Computed values

According to MACE-MPA-0 (machine-learned potential), cubic Laves phase HfNi2 (remark: without LO-TO splitting) has a highest Γ-point phonon frequency of 307 cm^-1.

At the SevenNet-0+D3(BJ) (machine-learned potential) level, ilmenite-type LiNbO3 [R-3] (remark: without LO-TO splitting) shows a highest Γ-point phonon frequency of 764 cm^-1. When it is measured, the highest zone-centre phonon is 738 cm⁻¹ (powder, Raman scattering).

According to SevenNet-0+D3(BJ) (machine-learned potential), GeSe6Sn2 [P-31m] (at 3 gigapascals) (remark: without LO-TO splitting) has a highest Γ-point phonon frequency of 220 cm^-1.

At the DFT (PBE) level, MgO2Zn [R-3m] (remark: without LO-TO splitting) shows a highest Γ-point phonon frequency of 522 cm^-1.

At the DFT (PBE) level, Ni2AlFe [P4/mmm] (remark: without LO-TO splitting) shows a highest Γ-point phonon frequency of 322 cm^-1.

At the PET-OMAD-S (machine-learned potential) level, HfO2 [P42/nmc] (+2.25% biaxial strain in the (001) plane) (remark: without LO-TO splitting) shows a highest Γ-point phonon frequency of 630 cm^-1. In experiments on unstrained HfO2 (P21/c), the highest zone-centre phonon is 773 cm⁻¹ (Raman scattering).

At the DFT-LDA level, B1 PSc (remark: without LO-TO splitting) shows a highest Γ-point phonon frequency of 334 cm^-1.

According to MACE-MPA-0 (machine-learned potential), Cu2SeTe [P-6m2] (remark: doubtful: it relaxed to a cell whose proportions differ from the given one's by over 8%; without LO-TO splitting) has a highest Γ-point phonon frequency of 137 cm^-1.